Calculated properties

With DFT-PBEsol, we obtain for Y3ZnIn2Al3 (P-62m) a bulk modulus K of 75 GPa. Calculations on CaLa2Cu (P4mm) with hybrid DFT (HSE06) (remark: doubtful: it includes the strain energy of another functional's geometry) yield an enthalpy of formation of -0.01 eV atom⁻¹. With DFT (r2SCAN), we obtain for tetragonal Mn₂Mo (I4/mmm) (remark: doubtful; without LO-TO splitting) an ω_max(Γ) of 274 cm^-1. Calculations on orthorhombic Rb₃K₃Te₂F₂ (Fmmm) with r²SCAN0 (remark: doubtful: it includes the strain energy of another functional's geometry) yield a mixing energy relative to Rb₃TeF and K₃TeF in the Pm3̄m structure of 8.949 meV atom⁻¹. Calculations on hexagonal SnBeSeTe (P6₃mc) with r²SCAN+rVV10 yield a volumetric mass density of 5.190 g/cm^3, an average nearest-neighbor distance of 2.516 Å, a cell parameter a of 3.856 Å, a unit-cell edge length c of 16.61 Å and an average nearest-neighbor distance at the 3-coordinate Be site of 2.264 Å. Calculations on rhombohedral Mg₂Ga₃AlO₈ (R3m) (-0.75% biaxial strain in the (0001) plane) with DFT-PBEsol (remark: without LO-TO splitting) yield an ω_max(Γ) of 722 cm^-1. Calculations on tetragonal FeCo₄Ge₃ (P4/mmm) with DFT (r2SCAN) yield an enthalpy of formation of -0.01 eV atom⁻¹. Calculations on tetragonal Ti₅MoCo₄ (P4/mmm) (+1.5% biaxial strain in the (110) plane, other dimensions held) with hybrid DFT (HSE06) yield a calculated Eg of 0.00 eV. With MACE-MPA-0 (machine-learned potential), we obtain for rhombohedral CoCr₂SnO₆ (R3) a lowest optical-branch frequency at the BZ center (negative for an imaginary mode) of 114.0 cm^-1. Calculations on zinc-blende BP (-0.8% uniaxial strain along [001]) with DFT-PBEsol (remark: without LO-TO splitting) yield an ω_max(Γ) of 815 cm^-1. When unstrained BP (zinc blende, F-43m) is measured, the highest zone-centre phonon is 794 cm⁻¹ (300 K, Raman scattering). Calculations on rhombohedral MgCdSSe (R3m) (-1.5% biaxial strain in the (0001) plane) with hybrid DFT (HSE06) yield a calculated Eg of 2.29 eV. Calculations on CaZn2La (Fm-3m) with DFT (r2SCAN) yield a λe-ph of 0.543 and an electron MFP at 300 K of 4.589 nm.